HfZr₂Se₆ (space group R3̄, No. 148) by r²SCAN+D3(BJ) -> volume per atom 25.4 Å^3/atom
Li₂RaGeSe₄ (space group I4̄2m, No. 121), +1.6% biaxial strain in the (001) plane by DFT (PBEsol) -> volume per atom 26.4 Å^3/atom
CaHfN₂ (space group R3̄m, No. 166) by DFT (LDA) -> volume per atom 12.4 Å^3/atom
LuYBi₂ (space group C2/m, No. 12) by DFT (r2SCAN) -> volume per atom 30.7 Å^3/atom
ordered Cd₀.₇₅Zn₀.₂₅Se₀.₇₅Te₀.₂₅ (space group Pm, No. 6), -1.6% biaxial strain in the (010) plane by DFT (r2SCAN) -> volume per atom 28.3 Å^3/atom
2H-cuprous aluminate by DFT (LDA) -> volume per atom 9.7 Å^3/atom; vs measured: volume = 9.99 Å³/atom (diffraction)
Hf2MoIn (space group P4/mmm), at 6 GPa by SCAN -> volume per atom 18.8 Å^3/atom
face-centered cubic elemental silver, +1% uniaxial strain along [110] by DFT (LDA) -> volume per atom 16.1 Å^3/atom; vs measured: unstrained Ag (Fm-3m): volume = 17.05 Å³/atom (293 K, diffraction)